DFT results

HSEsol predicts that CsErCdTe3 (Cmcm, no. 63) (remark: 4f levels left out) has a computed min. direct gap of 2.18 eV and a computed fundamental gap including spin–orbit effects of 1.85 eV.
HSE06 hybrid DFT gives LaAgZnAs2 (P3m1, no. 156) a computed min. direct gap of 0.82 eV, a ρ of 6.70 g/cm³ and a decomposition energy (negative if stable) of 4 meV per atom.
HSE06 hybrid DFT gives EuIr2P2 (P3_221, no. 154) a computed min. direct gap of 0.70 eV.
HSE06 hybrid DFT gives HgGa4Sb4Te (R3m, no. 160) a computed min. direct gap of 0.56 eV.
HSE06 hybrid DFT gives Ba2Tm2Zn8O13 (Cm) (remark: 4f levels left out) a computed min. direct gap of 3.19 eV and a computed fundamental gap including spin–orbit effects of 3.19 eV.
Experimentally, NaSbS2 (alloy, Fm-3m) has a smallest direct gap of 2.0 eV (film, optical absorption). Experimentally, NaSbS2 (monoclinic, C2/c) has a band gap of 1.73 eV (powder, 300 K, UV-Vis diffuse reflectance). HSE06 hybrid DFT gives NaSbS2 (C2/m, no. 12) a computed min. direct gap of 0.77 eV and a computed fundamental gap including spin–orbit effects of 0.75 eV.
HSE06 hybrid DFT predicts that Ba3Ga3N5 (C2/c, no. 15) has a computed min. direct gap of 2.65 eV and a computed fundamental gap including spin–orbit effects of 2.60 eV.
HSE06 hybrid DFT gives AgBe2GaSe4 (I-42m, no. 121) a computed min. direct gap of 2.67 eV.
r²SCAN+U predicts that Sr4Mn3O10 (Cmce, no. 64) has a computed min. direct gap of 2.60 eV and a computed fundamental gap including spin–orbit effects of 2.57 eV.
Experimentally, BiZn2VO6 (P-1) has a band gap of 2.4 eV (powder, diffuse reflectance). HSE06 hybrid DFT predicts that BiZn2VO6 (P-1, no. 2) has a computed min. direct gap of 3.99 eV.
HSE06 hybrid DFT gives Ag4HgI6 (Cc, no. 9) a computed min. direct gap of 1.81 eV.
HSE06 hybrid DFT predicts that MgZnSnO4 (Imma, no. 74) has a computed min. direct gap of 3.98 eV, a ρ of 5.63 g/cm³ and a decomposition energy (negative if stable) of -10 meV per atom.
HSE06 hybrid DFT predicts that In2GeSe (I-42d) has a computed min. direct gap of 0.39 eV, a ρ of 5.33 g/cm³ and a decomposition energy (negative if stable) of 20 meV per atom.
HSE06 hybrid DFT gives Ag2MgSiTe4 (I-42m, no. 121) a computed min. direct gap of 1.42 eV.
HSE06 hybrid DFT gives CsCuSe2 (P2_1/c, no. 14) a computed min. direct gap of 1.46 eV.
r²SCANh predicts that Sr6YAl(BO3)6 (R-3, no. 148) has a computed min. direct gap of 6.70 eV, a ρ of 4.28 g/cm³ and a decomposition energy (negative if stable) of -18 meV per atom.